DFT results

Q: What does PBEsol give for tetragonal TaNi₄ (space group I4/m, No. 87) (remark: without LO-TO splitting)?
A: The ω_max(Γ) is 252 cm-1.

Q: What does PBEsol give for orthorhombic In₄AlP₄Bi (space group Imm2, No. 44) (remark: without LO-TO splitting)?
A: The ω_max(Γ) is 381 cm-1.

Task: estimate the MACE-MPA-0 (machine-learned potential) result for rhombohedral ordered Mg₀.₅Hg₀.₅Se₀.₇₅Te₀.₂₅ (space group R3m, No. 160) (+2% (112̄0) biaxial strain) (remark: without LO-TO splitting).
Answer: ω_max(Γ) 278 cm-1

Q: What does PET-MAD-S 1.6 (machine-learned potential) give for trigonal SrZrF₆ (space group P312, No. 149) (remark: without LO-TO splitting)?
A: The ω_max(Γ) is 588 cm-1.

Q: What does PBEsol give for rhombohedral Nb₂B (space group R3m, No. 160) (using the Zr₂B cell parameters) (remark: without LO-TO splitting)?
A: The ω_max(Γ) is 656 cm-1.

Task: estimate the rev-vdW-DF2 result for rhombohedral LiCdAs (space group R3̄m, No. 166) (remark: without LO-TO splitting).
Answer: ω_max(Γ) 331 cm-1

Task: estimate the PBEsol result for MgHg2ZnS4 (space group I-42m) (remark: without LO-TO splitting).
Answer: ω_max(Γ) 333 cm-1

Task: estimate the MACE-MPA-0 (machine-learned potential) result for monoclinic Sr₂PdPtBi₂ (space group Pc, No. 7) (remark: without LO-TO splitting).
Answer: ω_max(Γ) 147 cm-1

Task: estimate the LDA result for CrB-type ZrPd (remark: without LO-TO splitting).
Answer: ω_max(Γ) 190 cm-1

Q: What does r²SCAN give for tetragonal ScPt₂Zn (space group I4/mmm, No. 139) (remark: without LO-TO splitting)?
A: The ω_max(Γ) is 269 cm-1.

Q: What does HSE06 give for tetragonal Ba₄CdTe₅ (space group I4/mmm, No. 139) (remark: without LO-TO splitting)?
A: The ω_max(Γ) is 159 cm-1.

Q: What does HSE06+D3 give for trigonal Hf₂TiS₆ (space group P3̄m1, No. 164) (-2% (0001) biaxial strain) (remark: without LO-TO splitting)?
A: The ω_max(Γ) is 396 cm-1.

Task: estimate the r²SCAN result for monoclinic Mg₂AgZn₂Hg (space group C2/m, No. 12) (remark: without LO-TO splitting).
Answer: ω_max(Γ) 252 cm-1

Task: estimate the r²SCAN result for orthorhombic In₃B₂P₃As₂ (space group Imm2, No. 44) (remark: without LO-TO splitting).
Answer: ω_max(Γ) 614 cm-1

Task: estimate the PBEsol result for tetragonal ordered Ga₀.₅Al₀.₅Sb (space group P4̄m2, No. 115) (remark: without LO-TO splitting).
Answer: ω_max(Γ) 325 cm-1

Task: estimate the r²SCAN result for CdMg3ZnS2Te3 (space group Cm) (-0.8% biaxial strain in the (001) plane) (remark: without LO-TO splitting).
Answer: ω_max(Γ) 349 cm-1

Q: What does r²SCAN give for hcp Fe (space group P63/mmc) (-0.75% biaxial strain in the (11-20) plane) (remark: without LO-TO splitting)?
A: The ω_max(Γ) is 352 cm-1.

Task: estimate the PBEsol result for rhombohedral YSnN₂ (space group R3̄m, No. 166) (remark: without LO-TO splitting).
Answer: ω_max(Γ) 447 cm-1

Task: estimate the r²SCAN result for Ba3Bi2O5Se (space group P4/mmm) (remark: without LO-TO splitting).
Answer: ω_max(Γ) 586 cm-1

Task: estimate the r²SCAN result for hexagonal KInO₂ (space group P6₃/mmc, No. 194) (+2% (112̄0) biaxial strain) (remark: without LO-TO splitting).
Answer: ω_max(Γ) 505 cm-1

Q: What does PET-OMAD-S (machine-learned potential) give for trigonal Pb₂BO₃Br (space group P321, No. 150) (remark: without LO-TO splitting)?
A: The ω_max(Γ) is 1177 cm-1.

Q: What does BEEF-vdW give for cubic MgAuCuSn (space group F4̄3m, No. 216) (remark: without LO-TO splitting)?
A: The ω_max(Γ) is 180 cm-1.

Q: What does PBEsol give for cubic TiCo₂Al (space group Fm3̄m, No. 225) (using the TiAg₂Al cell parameters) (remark: without LO-TO splitting)?
A: The ω_max(Γ) is 193 cm-1.

Q: What does PBEsol give for cubic NbPt₂ (space group Fd3̄m, No. 227) (using the NbCo₂ cell parameters) (remark: without LO-TO splitting)?
A: The ω_max(Γ) is 511 cm-1.

Task: estimate the PET-OMAD-S (machine-learned potential) result for B3NP2 (space group Imm2) (remark: without LO-TO splitting).
Answer: ω_max(Γ) 972 cm-1

Task: estimate the HSE06 result for monoclinic ordered Hg₀.₅Cd₀.₅S (space group Cm, No. 8) (using the HgZnS₂ cell parameters) (remark: doubtful: this method may have relaxed the cell to another structure than the given one; without LO-TO splitting).
Answer: ω_max(Γ) 351 cm-1

Task: estimate the PBEsol result for tetragonal LaCu₂Zn₂ (space group I4/mmm, No. 139) ((110) plane strained biaxially by +3%, remaining dimensions unchanged) (remark: without LO-TO splitting).
Answer: ω_max(Γ) 174 cm-1

Task: estimate the r²SCAN result for monoclinic Fr₂Ga₂Bi₂O (space group C2/m, No. 12) (remark: without LO-TO splitting).
Answer: ω_max(Γ) 619 cm-1

Q: What does r²SCAN give for trigonal ZnS (space group P3m1, No. 156) ((101̄0) plane strained biaxially by +2%, remaining dimensions unchanged) (remark: without LO-TO splitting)?
A: The ω_max(Γ) is 326 cm-1.
In the lab, unstrained ZnS (F-43m) shows a highest zone-centre phonon of 277.5 cm⁻¹ (16 K, Raman scattering).

Q: What does GFN1-xTB (tight binding) give for Sn3SiGe4 (space group Cm) (remark: without LO-TO splitting)?
A: The ω_max(Γ) is 305 cm-1.

Q: What does PET-OMat-S (machine-learned potential) give for rhombohedral YCrF₆ (space group R3̄, No. 148) (using the BiCrF₆ cell parameters) (remark: doubtful: it relaxed to a cell whose proportions differ from the given one's by over 8%; without LO-TO splitting)?
A: The ω_max(Γ) is 601 cm-1.

Q: What does HISS give for tetragonal TaPd (space group P4/nmm, No. 129) (uniaxial strain ∥ [100]: -1.6%) (remark: without LO-TO splitting)?
A: The ω_max(Γ) is 214 cm-1.